Computed values

We ran VASP (PBEsol) on WSe2, doped with 10^20.7 cm⁻³ Nb, grown at 1100 °C with anion share 0.85 and found that its log₁₀ of the free-hole density nh in cm⁻³ is 20.70, its common logarithm of the solubility per cubic centimeter is 21.11 and its solute supersaturation Δμ is -0.286 eV.
We ran r2SCAN on YPaRu2 (Fm-3m) and found that its magnetic moment is 0.0 μ_B/atom.
When RbVO2(IO3)2 (P-1) is calculated with r2SCAN, the energy of the self-trapped electron level below the conduction band edge is 1.89 eV, the self-trapping energy of the electron polaron is 0.88 eV and the energy level below the CBM of an electron self-trapped on V is 1.89 eV.
We ran RPBE on the (010) surface of Ca3NiCu2 (C2/c) and found that its ΔE_N (RPBE) is -0.14 eV.
When rhombohedral aluminium carbide (R-3m) is calculated with r2SCAN, the E_form is -0.2 eV atom⁻¹. Experimentally, it has a formation enthalpy of -0.3069 eV/atom (298 K, solution calorimetry in hydrochloric acid).
We ran r2SCAN on a (001)-oriented surface of TbNiSi2 (terbium nickel silicide) (Cmcm) (spin-unpolarized) and found that its specific surface energy is 1.5 J/m2.
We ran r2SCAN on Eu2Ir2I (europium iridium iodide) (P-6m2) and found that its E_form is -1.0 eV atom⁻¹.
We ran BEEF-vdW on intermetallic Y2Pd2Cd (P4/mbm) and found that its E_form is -0.8 eV atom⁻¹.
We ran HSE06 on TlY2F7 (thallium yttrium fluoride) (Cmmm) and found that its calculated minimum direct band gap is 6.93 eV and its calculated electronic band gap Eg with SOC included is 6.34 eV.
When Be2SrSi2O7 (Pmn2_1) is calculated with PBEsol, the theoretical density is 3.56 g/cc.
We ran DD-r2SCANH with spin-orbit coupling on ZnCaSi3O8 (P-1) and found that its offset of the lowest direct gap above the band gap computed with DD-r²SCANH is 0.00 eV.
We ran r2SCAN on samarium cobalt oxide (Pnma) and found that its theoretical density is 8.09 g/cc and its energy above the lowest-energy combination of other phases is -37 meV per atom. As measured, it has a density of 8.04 g/cm³ (perovskite, from unit-cell volume).
We ran our DFT code (r2SCAN, Freysoldt) on three-coordinated vacancy in the polar phase of HfO2 (Δμ(O) = −2.6 eV) and found that its structural relaxation energy associated with the first electron is 1.04 eV, its optical trap energy of the first electron is 3.27 eV and its Eb is 0.000 eV.
When aluminum-doped 4H-SiC with a doping concentration of 10^20.15 cm⁻³, grown at 2200 °C and anion share 1 is calculated with HSE06 defect energies in mass action, the log₁₀ of the free-hole density nh in cm⁻³ is 19.14 and the solute supersaturation Δμ is -0.142 eV.
We ran VASP (PBEsol) on germanium–silicon with 30% silicon content, grown at 900 °C and doped with gallium to 10^19.5 atoms/cm³ and found that its log₁₀ of the free-hole density nh in cm⁻³ is 19.51 and its solute supersaturation Δμ is -0.657 eV.
We ran r2SCAN on calcium hafnium sulfide (Pnma) and found that its theoretical density is 4.78 g/cc, its energy above the lowest-energy combination of other phases is 30 meV per atom and its atomization energy per atom is 5.50 eV atom⁻¹.
We ran BEEF-vdW against the same mixture on intermetallic YScAu2 (Fm-3m) (compare: mixture) and found that its BEEF-vdW energy relative to the mixture of competing phases is 25 meV per atom.
When zirconium nitride fluoride (P2_1/m) is calculated with HSE06, the calculated VBM–CBM gap is 3.0 eV.
We ran r2SCAN on TiBH (R-3m) and found that its V/N is 8 A^3/atom.
When cesium strontium bromide (Pnma) is calculated with HSE06, the calculated minimum direct band gap is 5.88 eV.
We ran r2SCAN+rVV10 on ThCoH4 (thorium cobalt hydride) (P2_1/m) and found that its magnetic moment is 0.0 μ_B/atom.
When intermetallic Lu5Pt2In (I4/mcm) is calculated with r2SCAN, the E_form is -0.9 eV atom⁻¹.
When bismuth(III) arsenate (I4_1/a) is calculated with r2SCAN, the V/N is 13 A^3/atom. Measurements on it find a volume of 12.58 Å³/atom (diffraction).
When ATO-type SiO2 with 6 NH bridges is calculated with PBE perturbation theory, the RI is 1.502.
We ran r2SCAN on BiY3O4Br4 (P4mm) and found that its E_form is -2.7 eV atom⁻¹.
We ran r2SCAN on Ti2CuN (titanium copper nitride) (P6_3/mmc) and found that its V/N is 12 A^3/atom.
We ran r2SCAN on Ba2CaBiO6 (Fm-3m) and found that its E_form is -2.2 eV atom⁻¹.
We ran r2SCAN+rVV10 on LiBa2LuSi2 (P-4m2) and found that its E_form is -0.5 eV atom⁻¹.
We ran r2SCAN on intermetallic Ba3SrAl8 (P4/mmm) and found that its magnetic moment is 0.0 μ_B/atom.
We ran r2SCAN+rVV10 on intermetallic Ba13Pd2Pt5 (C2/m) and found that its magnetic moment is 0.0 μ_B/atom.
We ran r2SCAN on Al3BO6 (P2_1) and found that its V/N is 8 A^3/atom.
When TlBiCl6 (C2/m) is calculated with vdW-DF3-opt2, the E_form is -1.0 eV atom⁻¹.